[vdW-DF-cx] zircon-type LuPO4 (I41/amd): unit cell dimension a = 6.800 angstrom, lattice constant c = 5.964 angstrom [expt.: a = 6.792, c = 5.955 Å (zircon)]
[revTPSS, Reuss's bound, as under hydrostatic pressure] hexagonal close-packed Zn: bulk modulus B0 = 88 GPa [expt.: bulk modulus = 72 GPa (293 K)]
[AM05] Tl3AsSe3 (R3m): E_form = -0.28 eV atom⁻¹
[r²SCAN0] cubic Na2MoO4: average volume per atom = 13.1 Å^3/atom [expt.: volume = 13.50 Å³/atom (298 K, diffraction)]
[B3LYP] anatase TiO2 (I41/amd) (remark: without LO-TO splitting): ω_max(Γ) = 625 cm-1 [expt.: highest zone-centre phonon = 639 cm⁻¹ (anatase, powder, Raman)]
[r2SCAN meta-GGA] Mg2Cu (No. 70): E_form = -0.10 eV atom⁻¹ [expt.: formation enthalpy = -0.1 eV/atom (298 K)]
[HISS] CuCd(SeO3)2 (No. 14), geometry optimized with r2SCAN: calculated bandgap energy = 4.95 eV
[B3LYP] Ba4Ge3S9Cl2 (No. 173): calculated bandgap energy = 3.95 eV [expt.: band gap = 2.91 eV (hexagonal)]
[HSE06 hybrid DFT] rocksalt RbF, geometry optimized with r2SCAN: calculated smallest direct gap = 7.78 eV [expt.: band gap = 10.3 eV]
[AM05] Ba2GaSe4 (No. 14): average volume per atom = 30.3 Å^3/atom
[HSE06, corrected for spin-orbit coupling] Bi2O2Se (I4/mmm): calculated bandgap energy = 0.87 eV
[HSE06 with spin-orbit coupling] SnP2S6 (No. 146), cell and ions relaxed in r2SCAN+rVV10: calculated bandgap energy = 2.16 eV [expt.: band gap = 2.3 eV (layered rhombohedral R3, single crystal, UV-Vis-NIR transmission)]
[BEEF-vdW] Na2Mg(CO3)2 (No. 148): single-crystal elastic constant C33 = 90.6 GPa, single-crystal elastic constant C44 = 19.6 GPa, single-crystal elastic constant C66 = 60.9 GPa
[r2SCAN meta-GGA] tetragonal zircon BiVO4: aggregate shear modulus = 37.9 GPa, Young's modulus (isotropic average) = 103 GPa, ν (polycrystalline) = 0.362, single-crystal elastic constant C11 = 206 GPa, single-crystal elastic constant C12 = 46.4 GPa, single-crystal elastic constant C13 = 91.2 GPa
[revPBE] L21 Ru2VGe: average volume per atom = 13.8 Å^3/atom
[HSE06 hybrid DFT] cubic Ag2MoO4 (remark: the highest of several): zone-center LO phonon frequency = 898 cm-1
[optB86b-vdW] Cs2HgSn3S8 (No. 19): unit cell dimension a = 7.676 angstrom, unit cell dimension b = 12.154 angstrom, lattice constant c = 18.028 angstrom [expt.: a = 7.667, b = 12.341, c = 17.901 Å (293 K, diffraction, on the paper's own axes)]
[BEEF-vdW] CdCl2-type NiCl2: average volume per atom = 21.7 Å^3/atom [expt.: volume = 20.31 Å³/atom (diffraction)]
[optB86b-vdW] rock-salt AgF (Fm-3m): unit cell dimension a = 4.942 angstrom [expt.: a = 4.92 Å (cF8)]
[vdW-DF3-opt2] Ni2HfGa (Fm-3m): net magnetization = 0.00 μ_B/atom
[G0W0@PBE] BaGa4Se7 (No. 7), cell and ions relaxed in r2SCAN+rVV10: calculated bandgap energy = 2.80 eV [expt.: band gap = 2.64 eV]
[rev-vdW-DF2] NaBa2Cu3S5 (C2/m): unit cell dimension a = 16.454 angstrom, unit cell dimension b = 5.526 angstrom, lattice constant c = 10.320 angstrom, β = 98.48 °
[PET-OMATPES (a learned potential that was trained on r²SCAN), at its own relaxed structure and not DFT's] bismuthinite (Bi2S3) (Pnma): average volume per atom = 25.8 Å^3/atom [expt.: volume = 25.36 Å³/atom (diffraction)]
[G0W0@r²SCAN] Cs2AgSbCl6 double perovskite, cell and ions relaxed in r2SCAN+rVV10: calculated smallest direct gap = 3.87 eV
[HSE06 hybrid DFT] BiSeI (No. 62) (remark: it relaxed far from the starting structure): calculated smallest direct gap = 2.30 eV [expt.: BiSeI (Pnma): smallest direct gap = 1.39 eV (film, room-temperature photoluminescence peak)]
[AM05] cubic Laves phase HfZn2: spin moment per Hf atom = 0.25 μB
[LAK] half-Heusler TiCoSb (No. 216): net magnetization = 0.00 μ_B/atom
[r²SCAN0] V2GeC (P63/mmc): unit cell dimension a = 2.993 angstrom, lattice constant c = 11.706 angstrom [expt.: a = 3, c = 12.25 Å (MAX phase)]
[DFT-LDA] KAg2PS4 (No. 121): unit cell dimension a = 6.423 angstrom, lattice constant c = 8.125 angstrom [expt.: a = 6.647, c = 8.169 Å (diffraction)]
[G0W0@r²SCAN] ScSI (No. 59), cell and ions relaxed in r2SCAN+rVV10: calculated bandgap energy = 3.38 eV
[r²SCAN+D3] Cs2AgInCl6 double perovskite (Fm-3m): unit cell dimension a = 10.451 angstrom [expt.: a = 10.481 Å (cubic double perovskite (elpasolite), powder XRD)]
[r²SCAN+rVV10] rhombohedral Sb (R-3m): longitudinal sound speed cl = 3.45 km s⁻¹, transverse elastic wave velocity = 2.09 km s⁻¹, Debye characteristic temperature = 208 K [expt.: longitudinal speed of sound = 3.14 km/s (298 K), transverse speed of sound = 1800 m/s, or 1.8 km/s (α-As type), Debye temperature = 211 K (low-temperature value)]